We ran PBE0 on the (11-20) rhombohedral In4NP3 surface (R3m, rhombohedral) (10.2 Å thick film) and found that its electron affinity is 4.17 eV. When the (10-10) rhombohedral ScAlN2 surface (R-3m, rhombohedral) (3.5 Å thick film) is calculated with DFT (PBE), the computed smallest direct gap is 2.002 eV. We ran DFT (PBE) on the (100) orthorhombic Cr3B4 surface (Immm, orthorhombic) (7.2 Å thick film) (remark: doubtful) and found that its density of states within about 0.2 eV of the Fermi level is 0.742 states/eV per atom. We ran RPBE on a 2D form of SnGeTeSe (remark: doubtful: it includes the strain energy of another functional's geometry) and found that its energy of mixing from SnGeSe2 and SnGeTe2 as such sheets is 6.079 meV/atom. We ran HSE06@PBE on the (100) face of tetragonal SiO2 (silica) (I4_1/amd, tetragonal) (5.3 Å thick film) and found that its computed smallest direct gap is 6.147 eV. In experiments on bulk SiO2 (P42/mnm), the optical gap is 8.75 eV (single crystal, 290 K, optical absorption threshold). When the (100) surface of Fe2Ni3 (C2/m) (7.1 Å film) is calculated with r2SCAN meta-GGA, the density of states within about 0.2 eV of the Fermi level is 0.896 states/eV per atom, the spin polarisation near the Fermi level is -67.72 % and the largest spin moment on one atom is 3.044 μB. We ran EAM (force field) on the (001) B19 TiPt surface (19.3 Å thick film) and found that its surface energy is 1.60 J/m2. When tetragonal Si2GeC (P-4m2, tetragonal) is calculated with DFT (PBEsol), the density of states within about 0.4 eV of the Fermi level is 0.191 states/eV per atom.